Calculations on intermetallic Ba2EuMg3Ag3 [Amm2] with GGA-PBE yield a density of 5.08 g/cm³, an energy above competing phases of 1 meV/atom, a cohesive energy of 2.22 eV/atom and a states at Fermi level of 0.88 per eV per atom.
Calculations on Sc3BBi [Pm-3m] with GGA-PBE yield a formation energy of -0.58 eV/atom.
Calculations on CuTaS2 [P63mc] with GGA-PBE yield a volume of 16.4 Å³/atom.
As measured, BaCu2SnSe4 (Ama2) has a volume of 26.37 Å³/atom (298 K, diffraction). Calculations on the barium copper tin selenide BaCu2SnSe4 [Ama2] with r2SCAN+rVV10 yield a volume of 26.1 Å³/atom.